| Crystal | Symmetry | Case | Theory | Remark | Result | lab value |
|---|---|---|---|---|---|---|
| Sc6In2N | Fm-3m | - | r2SCAN+rVV10 | - | volume per atom 20.1 Å³/atom | - |
| KYTe2 | R-3m | (10-14) facet | r2SCAN+rVV10 | - | semilocal EA 3.14 eV; VBM depth below vacuum (semi-local functional) 4.73 eV | - |
| ZnNiGeO4 | Pnma | - | DFT-HSE06 | - | computed Eg 3.82 eV | - |
| Sc2In | P6_3/mmc | (10-12) facet | DFT-r2SCAN | - | work function Φ 3.72 eV | - |
| Pd13Ge2 | P-1 | - | DFT-r2SCAN | - | ΔEf -0.22 eV/atom | - |
| fluorite-type PtAl2 | - | - | DFT-r2SCAN | - | total magnetic moment per atom 0.00 Bohr magnetons per atom | - |
| Pd5Se2 | C2/c | - | DFT-r2SCAN | - | ρ_calc 9.97 g/cm^3; energy relative to competing phases 38 meV atom⁻¹; cohesive energy per atom 3.85 eV/atom; DOS at the Fermi level 0.52 per eV per atom | - |
| MnFeSi2 | P2_1 | neutral V_Mn center | DFT-r2SCAN | - | change in net magnetic moment per vacancy -2.88 Bohr magnetons | - |
| quaternary Heusler MnCoRhSn | - | - | DFT-r2SCAN | - | root-mean-square band velocity at EF 7.13 10⁵ m/s; plasma frequency for light polarized along a 5.26 eV; b-axis plasma energy ħω_p 5.26 eV; intraband plasma frequency for c-axis polarisation 5.26 eV | - |
| Ga4SnSb2Se | I-42m | As_Se center | the study of a defect (r2SCAN+rVV10, against HSE06's band edges) | - | energy of formation of the defect with the Fermi energy at the gap centre, in the growth limit that favours it -0.07 eV | - |
| Dy3SiS2 | Immm | - | DFT-r2SCAN | - | ΔEf -1.89 eV/atom | - |
| ScTi2N2 | C2/m | - | DFT-r2SCAN | - | volume per atom 12.1 Å³/atom | - |
| Ag2Mo2O7 | P-1 | (01-1) facet | DFT-r2SCAN | - | E_surf 0.38 J/m² | - |
| MoO2 | Pnma | - | r2SCAN+U | - | ρ_calc 5.95 g/cm^3; energy relative to competing phases 83 meV atom⁻¹; DOS at the Fermi level 0.06 per eV per atom | MoO2 (P21/c): density = 6.534 g/cm³ |
| BiGaO3 | R3c | (01-12) surface | DFT-r2SCAN | - | E_surf 0.75 J/m² | - |
| V2W4Mo3 | P-3m1 | - | DFT-r2SCAN | - | B0 279 GPa | - |
| ZnGa4As4S | R3m | (11-20) facet | DFT-r2SCAN | on (11−20), C next to Ga, H to As | CH4 dissociation barrier relative to the adsorbed molecule at the r2SCAN level 1.73 eV; Ea(CH4(g) dissociative adsorption, r2SCAN) 1.649 eV; final-state energy for CH4 dissociation onto adjacent sites (r2SCAN) 0.23 eV; r2SCAN TS energy for CH4 dissociation relative to the gas-phase molecule and clean surface 1.65 eV | - |
| Th5SiSe5 | C2/m | - | DFT-r2SCAN | - | computed Eg 0.00 eV | - |
| MnCoAs | Pnma | double counting: fixed, kelvin: 600 | r2SCAN+DMFT at 600 K with a fixed double counting | - | proportion of states on the magnetic ions at the poorer edge of the DMFT band gap, defined as 0 if the gap is absent or set by a broad band 0.00 % | - |
| Sr3Al2O6 | R32 | - | DFT-r2SCAN | - | volume per atom 15.5 Å³/atom | - |
| YCuOSe | P4/nmm | - | DFT-r2SCAN | - | ρ_calc 6.27 g/cm^3; energy relative to competing phases 13 meV atom⁻¹; cohesive energy per atom 5.53 eV/atom | - |
| Mn2RhTe6 | P-31m | - | DFT-r2SCAN | - | rigidity modulus 13 GPa; Young modulus 34 GPa | - |
| arsenopyrite (FeAsS) | - | - | the RPA on formation and cohesion (on r2SCAN's orbitals) | - | atomisation energy per atom within the random phase approximation (RPA) 3.72 eV/atom | - |
| Pd4Se | P-42_1c | (102) facet | the study of adsorption in HSE06 (starting from r2SCAN's structures) | - | ΔE_O* (HSE06) 1.90 eV | - |
| Mg2Ru3O8 | C2/m | - | DFT-r2SCAN | - | volume per atom 11.0 Å³/atom | - |
| Cu2ZnGeTeS3 | Cm | Os on Cu's site | r2SCAN, against HSE06's band edges | - | defect donor level below the conduction band edge 0.40 eV; acceptor ionization energy ΔEA from the valence band edge 0.73 eV; ionization energy of the deepest defect level, measured from the nearer band edge 0.40 eV; defect luminescence band maximum 0.44 eV; classical barrier for nonradiative carrier capture 0.19 eV | - |
| Ni7Ir3 | C2/m | - | DFT-r2SCAN | - | total magnetic moment per atom 0.81 Bohr magnetons per atom | - |
| rock-salt CrN | Fm-3m | - | r2SCAN+U | - | volume per atom 9.0 Å³/atom | volume = 8.92 Å³/atom (diffraction) |
| Ag4TeSe5 | I4/m | (321) surface | DFT-r2SCAN | - | E_surf 0.36 J/m² | - |
| BaLaBi2S6 | P2_1/c | - | r2SCAN+rVV10 | - | ρ_calc 5.76 g/cm^3; energy relative to competing phases -8 meV atom⁻¹; cohesive energy per atom 4.42 eV/atom | - |
| RbCuZrTe3 | Cmcm | - | r2SCAN+rVV10 | - | total magnetic moment per atom 0.00 Bohr magnetons per atom | - |
| BaCu2GeS4 | P3_121 | - | DFT-HSE06 | - | computed Eg (direct) 2.37 eV; computed band gap in the presence of spin-orbit coupling 2.36 eV | band gap = 2.47 eV (powder) |